Computed values

| compound | space group | case | theory | remark | result | measured |
|---|---|---|---|---|---|---|
| ordered Mg0.5Zn0.5S | P-4m2 | - | RPA@r²SCAN | - | heat of formation -1.42 eV/atom | - |
| CsCl2 | I4/mmm | - | DFT (PBEsol) | - | average volume per atom 37.6 Å³ per atom | - |
| GeSSe | I212121 | - | hybrid DFT (HSE06) | - | heat of formation -0.34 eV/atom | - |
| La3Ni2Au2 | C2/m | - | DFT (PBEsol) | - | D(E) averaged from about 0.4 eV below to about 0.4 eV above E_F 0.748 states/eV per atom | - |
| BiAlO3 | Cm | - | DFT (PBEsol) | - | calculated band-gap energy 2.00 eV | - |
| SrMn2Bi2 | I4/mmm | at 0.5 GPa | DFT (r2SCAN) | - | cell parameter a 4.391 Å; cell parameter along the c axis 14.54 Å; mass density 7.290 g/cm^3; mean nearest-neighbor separation 2.983 Å; average nearest-neighbor distance at the 8-coordinate Sr site 3.619 Å | - |
| ZrTaAg | P4/nmm | - | hybrid DFT (HSE06) | - | calculated band-gap energy 0.00 eV | - |
| Hf2NbAl | P4/mmm | on the lattice of Hf2ZrAl | HISS | - | calculated band-gap energy 0.00 eV | - |
| Fr3Cs3H2Br4 | C2/m | - | r²SCAN+SOC | doubtful: it includes the strain energy of another functional's geometry | heat of formation -1.45 eV/atom | - |
| orthorhombic bismuth metasilicate | Cmc21 | +3.6% shear strain between [001] and [010] | DD-RSH-CAM+SOC | - | calculated E_g^dir 4.668 eV | - |
| BiSbSTe2 | Cm | -1% uniaxial strain along [010] | PET-OMAD-S+D3(BJ) (machine-learned potential) | - | wavenumber of the lowest-lying optical phonon at the Brillouin zone centre (negative if imaginary) 33.84 cm^-1 | - |
| La3CuSnSe7 | P63 | +2.4% biaxial strain in the (0001) plane | DFT (r2SCAN) | - | average volume per atom 27.3 Å³ per atom | - |
| NbAgCu4 | F-43m | - | DFT (r2SCAN) | - | D(E) averaged from about 0.2 eV below to about 0.2 eV above E_F 0.469 states/eV per atom | - |
| Ti3VRh2Pt2 | Fmmm | - | MACE-MPA-0 (machine-learned potential) | not the ground state | G_H 69.09 GPa; Young's modulus E in the Hill approximation 185.2 GPa; ω_max(Γ) of the simulation cell 275.5 cm^-1; mixing enthalpy with respect to P4/mmm V2RhPt and P4/mmm Ti2RhPt 14.87 meV atom⁻¹; isotropic Poisson ratio (VRH) 0.340; v_L (polycrystal) 5.106 km/s | - |
| ordered YGa0.5Al0.5 | P4/mmm | - | DFT (PBEsol) | - | c13 61.02 GPa; c33 88.56 GPa; c44 62.76 GPa; directionally averaged bare plasma frequency 3.892 eV; ħω_p,ab 3.917 eV; Drude plasma energy ħω_p along the c axis 3.842 eV | - |
| RbYRuH6 | F-43m | - | DFT (r2SCAN) | - | mass density 4.487 g/cm^3; mean nearest-neighbor separation 1.922 Å; cell parameter a 7.469 Å; average nearest-neighbor distance at the 12-coordinate Rb site 2.645 Å | - |
| B2NP | P-4m2 | - | AK13 | - | average ε_∞ 7.475; direction-averaged n(0) 2.734 | - |
| NbW2RuN4 | P3m1 | - | DFT (PBEsol) | - | average volume per atom 10.1 Å³ per atom | - |
| orpiment (arsenious sulfide) | - | - | HISS | - | calculated band-gap energy 3.17 eV | band gap = 2.5 eV (monoclinic) |
| K2HgTe2 | I4/mmm | - | MACE-MPA-0 (machine-learned potential) | doubtful: it relaxed to a cell whose proportions differ from the given one's by over 8% | average volume per atom 50.3 Å³ per atom | - |
| TiInSi | Cmcm | - | DFT (r2SCAN) | - | resistivity ρ at 300 K 24.4 uOhm cm | - |
| beryllium monoxide | I4/m | +1.5% biaxial strain in the (001) plane | TASK | - | calculated E_g^dir 8.913 eV | unstrained BeO (P63mc): band gap = 10.5 eV |
| Pt2AgCu3 | P4/mmm | - | hybrid DFT (HSE06) | - | heat of formation -0.13 eV/atom | - |
| ScHfIr2 | C2/m | - | DFT (r2SCAN) | - | average volume per atom 17.0 Å³ per atom | - |
| Si4GeC3 | P-43m | -1.6% biaxial strain in the (001) plane | DFT (PBEsol) | without LO-TO splitting | highest Γ-point phonon frequency 672 cm^-1 | - |
| Ca3GaO | Pm-3m | -1.6% biaxial strain in the (001) plane | hybrid DFT (HSE06) | doubtful: the k-mesh, or the interpolation on it, may be too coarse | strain energy 4.582 meV atom⁻¹; average in-plane stress (tensile positive) -2.000 GPa | - |
| CClN | Pmmn | at 6 GPa | r²SCAN+D3(BJ) | - | average volume per atom 14.8 Å³ per atom | CClN (Pmmn) at ambient pressure: volume = 21.63 Å³/atom (diffraction) |
| ordered NbW0.5Mo0.5 | Fm-3m | - | PET-MAD-S 1.6 (machine-learned potential) | - | bulk modulus K 152 GPa | - |
| Pb3SnS4 | R-3m | +1.2% biaxial strain in the (0001) plane | DFT (PBEsol) | - | wavenumber of the lowest-lying optical phonon at the Brillouin zone centre (negative if imaginary) 30.25 cm^-1 | - |
| SrLaAg2Ga2 | P-3m1 | +2.4% uniaxial strain along [11-20] | DFT (r2SCAN) | doubtful: the k-mesh, or the interpolation on it, may be too coarse; without LO-TO splitting | highest Γ-point phonon frequency 154 cm^-1 | - |
| Cs5AuS2Se | P4/mmm | - | hybrid DFT (HSE06) | doubtful: it includes the strain energy of another functional's geometry | heat of formation -0.95 eV/atom | - |
| Mg4NbO5 | I4/m | - | DFT (r2SCAN) | - | cell parameter a 6.857 Å; cell parameter along the c axis 4.197 Å; mass density 4.546 g/cm^3; mean nearest-neighbor separation 2.077 Å; mean bond length at the O site for 6-fold coordination 2.148 Å | - |